DFT-HSE06 predicts that ilmenite-type ZnTiO3 (R-3, no. 148) has a formation energy of -2.5 eV per atom. When it is measured, the formation enthalpy is -309.1 kcal/mol (298 K).
r²SCAN+rVV10 gives Sn5Se9 (tin selenide) (R-3m, no. 166) a density of 5.67 g/cm³, an energy above competing phases of 48 meV/atom and a cohesive energy of 3.38 eV/atom.
DFT-r2SCAN gives marcasite NaO2 a magnetic moment of 0.0 μB per atom.
r²SCAN+rVV10 predicts that the W-Sn-Bi compound W23Sn3Bi3 (P4mm, no. 99) has a density of 15.89 g/cm³, a cohesive energy of 7.20 eV/atom and a states at Fermi level of 0.436 per eV per atom.
DFT-r2SCAN gives Pt2GaGe (Pmn21) a density of 13.71 g/cm³, an energy above competing phases of -20 meV/atom, a cohesive energy of 5.14 eV/atom and a states at Fermi level of 0.21 per eV per atom.
DFT-r2SCAN predicts that BaGe (barium germanide) (Cmcm, no. 63) has a volume of 33 Å³ per atom. Experiment gives it a volume of 32.45 Å³/atom (diffraction).
DFT-HSE06 predicts that Si2O4Se (R-3m, no. 166) has a calculated band gap of 3.5 eV.
DFT-HSE06 predicts that Rb6W2O9 (rubidium tungsten oxide) (I4/m, no. 87) has a calculated least direct gap of 2.95 eV.
DFT-r2SCAN gives Ir4Si3Sb (P2_1/c, no. 14) a magnetic moment of 0.0 μB per atom.
DFT-r2SCAN predicts that W3TcSi8 (P4/mmm) has a bulk modulus of 232 GPa.
DFT-r2SCAN predicts that KZnP (P63/mmc) has a volume of 24 Å³ per atom. Experimentally, it has a volume of 24.48 Å³/atom (diffraction).
r²SCAN+rVV10 predicts that the (100) surface of Sc2VO5 (scandium vanadium oxide) (Cmc2_1, no. 36) has a surface energy of 1.0 J/m².